DFT results

CdNS3 [R-3]
functional: HISS
density of states within about 0.4 eV of the Fermi energy: 0.128 states/eV per atom

K1 Li1 Na1 P1 [R3m]
functional: LDA
remark: doubtful: the gap is so narrow that the bands may be inverted
m_e*: 0.10 m0

Ru2 Si2 Sr1 [I4/mmm]
functional: r²SCAN
intrinsic resistivity at 300 K: 27 μΩ-cm

magnesium metaniobate [Amm2]
functional: HISS
atomic volume: 17 Å3/atom
experiment: MgNb2O6 (Pbcn): volume 11.31 Å³/atom (diffraction)

Au1 Bi1 In1 [F-43m]
functional: GGA-PBEsol
formation energy from the elements: -0.1 eV per atom

Al1 Au2 Y2 [Cmmm]
functional: rev-vdW-DF2
calculated bandgap energy: 0.0 eV

Au2 Mo1 Ta1 [Pmmm]
functional: r²SCAN
volumetric mass density: 16.67 g cm⁻³
average nearest-neighbour interatomic distance: 2.770 Å
a: 2.797 Å
lattice parameter b: 4.283 Å
length of lattice vector c: 5.577 Å
average nearest-neighbor distance at the 12-coordinate Au site: 2.873 Å

Pb3SnS4 [R-3m], +1.2% biaxial strain in the (0001) plane
functional: r²SCAN
E_strained − E_unstrained: 1.934 meV atom⁻¹
half-trace of the in-plane stress tensor (compression negative): 0.980 GPa

Rh2PtSn [P4/mmm]
functional: PET-OMat-S (machine-learned potential)
C44: 119.7 GPa
Voigt-Reuss-Hill Poisson ratio ν_VRH: 0.289
longitudinal acoustic velocity (polycrystalline average): 4.801 km/s
transverse acoustic velocity v_T in polycrystalline form: 2.614 km/s
Θ_D (elastic): 345.4 K

NbSe2IBr [P-1]
functional: r2SCAN+D3(BJ)
remark: doubtful
direction-averaged hole mass m_h (harmonic mean): 1.485 m0

Br3 Cl1 H3 I2 Li3 [Cm]
functional: PET-OMat-S+D3(BJ) (machine-learned potential)
atomic volume: 24 Å3/atom

Cd3Zn3SeTe5 [P3m1], +2% uniaxial strain along [0001]
functional: PET-MAD-S 1.6+D3(BJ) (machine-learned potential)
E_strained − E_unstrained: 2.692 meV atom⁻¹
stress along the uniaxial loading direction (positive for tension): 1.449 GPa

CoCu3 [R-3m]
functional: OFR2
density of states within about 0.2 eV of the Fermi energy: 0.537 states/eV per atom
average band velocity magnitude at E_F: 5.009 10⁵ m/s
spin polarization near the Fermi level: -41.93 %
largest single-site spin moment (m_max): 1.702 μB

CdZn3S4 [Amm2], +1.6% biaxial strain in the (001) plane, other dimensions held
functional: LAK
calculated minimum direct band gap: 2.521 eV
experiment: Cd0.25Zn0.75S (alloy, P63mc): band gap 3.2 eV (film, optical absorption)

Ba1 Bi2 O4 S2 [C2]
functional: HSE06
formation energy from the elements: -1.0 eV per atom

Cd1 Se7 Zn6 [R3m]
functional: MACE-MPA-0 (machine-learned potential)
remark: without LO-TO splitting
highest optical phonon frequency at Γ: 226 1/cm

Ga3 I4 In1 Se4 [P1]
functional: r2SCAN+D3(BJ)
formation energy from the elements: -0.8 eV per atom

alpha-cristobalite germanium(IV) oxide, biaxial ε_∥ = +2%, (110) plane
functional: LDA
E_strained − E_unstrained: 1.481 meV atom⁻¹
half-trace of the in-plane stress tensor (compression negative): 0.807 GPa

Cd1 O2 Zn1 [I-42d]
functional: r²SCAN
remark: without LO-TO splitting
highest optical phonon frequency at Γ: 533 1/cm

ScZr4Zn [Cmmm]
functional: r²SCAN
volumetric mass density: 6.042 g cm⁻³
average nearest-neighbour interatomic distance: 2.976 Å
a: 4.650 Å
lattice parameter b: 14.83 Å
length of lattice vector c: 3.788 Å
average nearest-neighbor distance at the 12-coordinate Zn site: 3.161 Å

AuGeSiP3 [Cm]
functional: r2SCAN+rVV10
density of states within about 0.2 eV of the Fermi energy: 0.094 states/eV per atom

Na1 O4 Rb1 Se1 [I-4]
functional: HSE06
volumetric mass density: 2.691 g cm⁻³
average nearest-neighbour interatomic distance: 1.915 Å
a: 6.057 Å
length of lattice vector c: 8.460 Å
average nearest-neighbor distance at the 4-coordinate Rb site: 2.897 Å

BaLa2HfO6 [R3], on the lattice of SrLa2HfO6
functional: LDA
calculated bandgap energy: 3.8 eV

Hf1 S3 Se5 Zr3 [P3m1]
functional: MACE-MPA-0+D3(BJ) (machine-learned potential)
min. optical phonon freq. at Γ (imag. as negative): 14.42 1/cm